Calculated properties

Q: What does optB86b-vdW give for Sb2OS2 (space group P4/nmm)?
A: The volume is 20.1 Å³ per atom.
When Sb2OS2 (P-1) is measured, the volume is 22.01 Å³/atom (diffraction).

Q: What does GGA-PBE give for CaZn2Si2 (space group I4/mmm)?
A: The volume is 18.3 Å³ per atom.

Task: estimate the r2SCAN+rVV10 result for ZrOSe (space group Pnma).
Answer: volume 18.3 Å³ per atom

Task: estimate the r²SCAN result for CsZn2Sb2 (space group I4/mmm).
Answer: volume 30.5 Å³ per atom

Task: estimate the r²SCAN result for Pa2CO2 (space group P-3m1).
Answer: volume 14.7 Å³ per atom

Task: estimate the optB86b-vdW result for Tl5BiO4 (space group C2/m).
Answer: volume 21.2 Å³ per atom

Q: What does HSE give for Li5Al3Si2P2 (space group P-4m2)?
A: The volume is 16.6 Å³ per atom.

Task: estimate the r2SCAN+rVV10 result for Na4CuAuAs2 (space group C2/m).
Answer: volume 21.0 Å³ per atom

Task: estimate the r²SCAN result for CaNiAsH (space group P3m1).
Answer: volume 14.8 Å³ per atom

Task: estimate the r2SCAN+rVV10 result for LiHgBS3 (space group P-6c2).
Answer: volume 19.4 Å³ per atom

Task: estimate the r2SCAN+rVV10 result for Li3CuNb4O8 (space group P63/mmc).
Answer: volume 9.7 Å³ per atom

Task: estimate the r2SCAN+rVV10 result for CaCoSi (space group P4/nmm).
Answer: volume 18.8 Å³ per atom

Task: estimate the r²SCAN result for SrBi2O3(TeO3) (space group Cmc2_1).
Answer: volume 16.0 Å³ per atom

Q: What does r²SCAN give for BaLaO(BO3) (space group P-6m2)?
A: The volume is 15.8 Å³ per atom.

Task: estimate the r²SCAN result for Rb4Ba5W7O28 (space group P-4).
Answer: volume 18.3 Å³ per atom

Q: What does r2SCAN+rVV10 give for Ba2Al2GeSi (space group Imm2)?
A: The volume is 27.8 Å³ per atom.